DFT results

- Ru4Co5 (I4/mmm): DFT-PBEsol volume 11.5 Å3/atom
- CaPd4Ga6 (P-6m2): hybrid DFT (HSE06) volume 17.2 Å3/atom
- potassium hexafluorogermanate (K2GeF6) (Fm-3m): r²SCAN+rVV10 volume 14.5 Å3/atom; vs lab value: K2GeF6 (P-3m1): volume = 14.13 Å³/atom (diffraction)
- GaAlSe3 (R3c): DFT-PBEsol volume 20.8 Å3/atom
- TaPtSe2Te2 (Pm): optB88-vdW volume 25.8 Å3/atom
- CaZn2GaAl (Imm2): DFT (r2SCAN) volume 18.8 Å3/atom
- CoPdNi3 (Cm): DFT (r2SCAN) volume 11.6 Å3/atom
- ordered CsBa0.5Sr0.5TeF (P4mm): SCAN0 volume 32.8 Å3/atom
- ordered CuTe0.5S0.5 (P21): PET-OMAD-S (machine-learned potential) volume 19.8 Å3/atom
- Cu2CdSiS4 (I-42m): hybrid DFT (HSE06) volume 19.4 Å3/atom; vs lab value: Cu2CdSiS4 (Pmn21): volume = 19.24 Å³/atom (diffraction)
- Na2PuCl6 (C2/m): PET-OMat-S (machine-learned potential) volume 32.1 Å3/atom
- ytterbium niobate (YbNbO4) (I41/amd): TPSS volume 14.1 Å3/atom